{"formula": "monoclinic Dy2O3", "sg": "C2/m", "xc": "r2SCAN0", "remark": "4f levels left out", "calculated E_g (direct) [eV]": 6.87, "experiment": "Dy2O3 (Ia-3): band gap 4.9 eV (optical edge)"}
{"formula": "Bi₂MgSnO₆", "sg": "R3", "xc": "HSE06", "calculated E_g (direct) [eV]": 4.45}